First-principles data

[PBEsol] Cu₅AgSn₂ intermetallic (Pmm2, #25), on the lattice of Cu5NiSn2: electronic density of states at the Fermi level N(EF) = 0.272 states/eV per atom
[WC] BaCaCu₂O₄ (barium calcium copper oxide) (Amm2, #38), at 2 GPa: volume per atom = 14.1 A^3/atom
[PBE0@PBE] WMoS₄ (tungsten molybdenum sulfide) (P-3m1, #164), -1% biaxial strain in the (0001) plane: calculated bandgap energy = 1.96 eV; vs expt.: unstrained WMoS4 (alloy, P63/mmc): band gap = 1.4 eV (photoluminescence at ambient conditions)
[PET-MAD-S 1.6 (machine-learned potential)] Hf₃Si₃P₈ (Imm2, #44): volume per atom = 20.1 A^3/atom